DFT results

[PBE+D3] rock-salt OSr: theoretical energy gap = 3.27 eV [measured: band gap = 5.7 eV]
[r²SCAN+D3(BJ)-ATM] Nb3CN [R3m]: DOS near EF (about ±0.2 eV) = 0.496 states/eV per atom, orientationally averaged unscreened plasma frequency = 5.477 eV, basal-plane Drude plasma energy ħω_p = 5.464 eV, ħω_p,c = 5.502 eV, directionally averaged resistivity–mean free path product = 8.796 10⁻¹⁶ Ω m², (ρλ)_ab = 8.578 10⁻¹⁶ Ω m²